When B2Zr (P6/mmm) is measured, the volume is 10.18 Å³/atom (diffraction). Calculations on AlB2-type B2Zr with SCAN yield a volume of 10.2 Å³ per atom.

In experiments on GeP2Zn (I-42d), the volume is 20.05 Å³/atom (diffraction). Calculations on chalcopyrite GeP2Zn (space group I-42d) with PBE0 yield a volume of 20.1 Å³ per atom.

Experiment gives WC (P-6m2) a volume of 10.38 Å³/atom (diffraction). Calculations on hexagonal WC (space group P-6m2) with HSE06 yield a volume of 10.3 Å³ per atom.

With HSE06, we obtain for CuGaO6Sn2 (space group R3) a volume of 11.3 Å³ per atom.

With MACE-MPA-0 (machine-learned potential), we obtain for Ti2PtPdGa2 (space group P-6m2) (at 12 GPa) a volume of 14.3 Å³ per atom.

As measured, SeSr (Fm-3m) has a volume of 30.23 Å³/atom (diffraction). With PBEsol, we obtain for B1 SeSr a volume of 29.7 Å³ per atom.

With rMS-RPBEl, we obtain for In5Sb3Te3 (space group Pmm2) a volume of 38.1 Å³ per atom.

Calculations on CSe2TaV (space group P3m1) (+0.75% isotropic strain within the (11-20) plane) with HSE06+D3(BJ) yield a volume of 15.0 Å³ per atom.

Calculations on Ag3Y2 (space group I4/mmm) with r²SCAN yield a volume of 22.3 Å³ per atom.

With PBEsol, we obtain for C3Mo4 (space group Cmmm) a volume of 11.0 Å³ per atom.

Calculations on BaY (space group Pmmn) with PBEsol yield a volume of 38.9 Å³ per atom.

With r²SCAN, we obtain for Cu2In (space group Cmcm) (pressurized to 4 GPa) a volume of 14.4 Å³ per atom.

Calculations on AgCu2Pd3 (space group P4/mmm) with SG4 yield a volume of 13.9 Å³ per atom.

Measurements on ClLi (Fm-3m) find a volume of 17.00 Å³/atom (diffraction). With PBEsol, we obtain for rock-salt ClLi a volume of 16.2 Å³ per atom.

In experiments on unstrained AsIn (F-43m), the volume is 27.79 Å³/atom (diffraction). Calculations on rock-salt AsIn (space group Fm-3m) (-1.5% uniaxial deformation along [110]) with PBEsol yield a volume of 22.4 Å³ per atom.

As measured, La2O2Se (P-3m1) at ambient pressure has a volume of 20.44 Å³/atom (diffraction). Calculations on La2O2Se (space group P-3m1) (pressurized to 0.5 GPa) with r²SCAN yield a volume of 20.6 Å³ per atom.

Calculations on As2Ga2In3P3 (space group Imm2) with BEEF-vdW yield a volume of 25.6 Å³ per atom.

Calculations on As3GaIn3Sb (space group Pm) (+0.75% uniaxial deformation along [001]) with r²SCAN yield a volume of 28.8 Å³ per atom.

With N12, we obtain for ZrAu2Al (space group Fm-3m) a volume of 17.9 Å³ per atom.

Calculations on CoLa2MnSi6 (space group Amm2) (-2.25% isotropic strain within the (001) plane) with PBEsol yield a volume of 16.2 Å³ per atom.

Calculations on CSi4 (space group Imm2) with GFN1-xTB (tight binding) yield a volume of 17.0 Å³ per atom.

Calculations on AlGa2N2P (space group P3m1) (-2% isotropic strain within the (11-20) plane) with PBEsol yield a volume of 13.4 Å³ per atom.

With OFR2, we obtain for Ag2CaS4Ti (space group I-4) a volume of 23.9 Å³ per atom.

With PET-OMAD-S (machine-learned potential), we obtain for ordered Ga0.4Al0.6As (space group Imm2) a volume of 22.8 Å³ per atom.